First-principles data

Task: estimate the r2SCAN result for Cd3Se2Te (P63mc).
Answer: a-axis length 4.441 Å, cell length c 21.76 Å, ρ_calc 5.565 g/cc, average nearest-neighbor distance 2.687 Å and minimum distance between any two atoms 2.657 Å

Q: What does PBE give for Ti substituting for In (next to 1 As and 3 Sb) in InGaAsSb (P3m1) (1 in 8)?
A: The a-axis length is 4.349 Å, the cell length c is 14.47 Å, the average distance from the dopant site to its 4 nearest neighbors is 2.643 Å and the atomic volume change ΔΩ/Ω_0 is -0.958 %.

Q: What does rev-vdW-DF2 give for the point defect As_Se (next to 3 W) in WMo3Se2Te6 (P3m1, trigonal) (substituted fraction x = 1/6)?
A: The a-axis length is 3.481 Å, the cell length c is 27.50 Å, the average distance from the dopant site to its 3 nearest neighbors is 2.555 Å and the atomic volume change ΔΩ/Ω_0 is -0.237 %.

Q: What does PBEsol give for the point defect O_N (next to 1 Al and 3 Ga) in Ga2AlN2As (P3m1, trigonal) (O doping level: 25%)?
A: The a-axis length is 3.292 Å, the cell length c is 9.760 Å, the average distance from the dopant site to its 4 nearest neighbors is 2.126 Å and the atomic volume change ΔΩ/Ω_0 is 8.009 %.

In experiments on GeO2 (P3221), a = 4.987, c = 5.652 Å (alpha-quartz type, 300 K, diffraction).
Task: estimate the PBEsol result for alpha-quartz germanium(IV) oxide.
Answer: a-axis length 4.988 Å and cell length c 5.691 Å

As measured, ZnTe (F-43m) has a = 6.101 Å.
Q: What does r2SCAN give for ZnTe (F-43m)?
A: The a-axis length is 6.112 Å.

Q: What does r2SCAN give for the point defect Hf_Sc in YScIn2N4 (R-3m, rhombohedral) (substituted fraction x = 1/4)?
A: The a-axis length is 3.332 Å, the cell length c is 32.02 Å, the average distance from the dopant site to its 6 nearest neighbors is 2.249 Å and the atomic volume change ΔΩ/Ω_0 is 0.312 %.

Task: estimate the r2SCAN result for the point defect Si_Ga (site 2 of 2) in GaB2As3 (P3m1, trigonal) (Si doping level: 16.7%).
Answer: a-axis length 3.557 Å, cell length c 18.04 Å, average distance from the dopant site to its 4 nearest neighbors 2.320 Å and atomic volume change ΔΩ/Ω_0 -0.172 %

Task: estimate the PBEsol result for the point defect Sn_Ga in gallium monophosphide (I-4m2, tetragonal) (25% Sn-doped, under +2.4% (001) epitaxial strain).
Answer: a-axis length 3.936 Å, cell length c 5.590 Å, average distance from the dopant site to its 4 nearest neighbors 2.587 Å and atomic volume change ΔΩ/Ω_0 5.122 %

Task: estimate the r2SCAN result for NaCdSb (Pnma, orthorhombic).
Answer: a-axis length 7.980 Å, unit cell dimension b 4.750 Å and cell length c 8.514 Å

Task: estimate the rev-vdW-DF2 result for CdGe2SiTe5 (P3m1).
Answer: a-axis length 4.134 Å and cell length c 16.47 Å

Task: estimate the PBE result for LiNCO (Cm, monoclinic).
Answer: a-axis length 5.714 Å, unit cell dimension b 3.301 Å, cell length c 5.160 Å, ρ_calc 1.800 g/cc, average nearest-neighbor distance 1.447 Å and mean bond length at the Li site for 6-fold coordination 2.247 Å

Q: What does PBEsol give for InGaS3 (R32, rhombohedral)?
A: The a-axis length is 6.369 Å, the cell length c is 17.05 Å, the ρ_calc is 4.668 g/cc, the average nearest-neighbor distance is 2.480 Å and the mean bond length at the Ga site for 6-fold coordination is 2.481 Å.

Task: estimate the PBEsol result for Ir2Pb2O7 (Fd-3m, cubic).
Answer: a-axis length 10.27 Å

Q: What does r2SCAN give for LaYO3 (P-3m1)?
A: The a-axis length is 3.807 Å and the cell length c is 11.92 Å.

In the lab, GaN (wurtzite, P63mc) shows a density of 6.15 g/cm³.
Q: What does PBE give for rock-salt gallium mononitride (Fm-3m, cubic)?
A: The a-axis length is 4.273 Å, the ρ_calc is 7.127 g/cc, the average nearest-neighbor distance is 2.137 Å and the minimum distance between any two atoms is 2.137 Å.